Calculated properties

r2SCAN+U gives AgCoF3 [R-3c] an E_form of -1.89 eV per atom.

r²SCAN gives LuHfTaO6 [Pc] an E_form of -3.58 eV per atom.

r²SCAN gives ScIr2In [Fm-3m] an E_form of -0.73 eV per atom.

Experiment gives TiCu (P4/nmm) a formation enthalpy of -22.2 kJ/mol, or -0.115 eV/atom (powder, calorimetry). GGA-PBE gives TiCu [Pmma] an E_form of -0.08 eV per atom.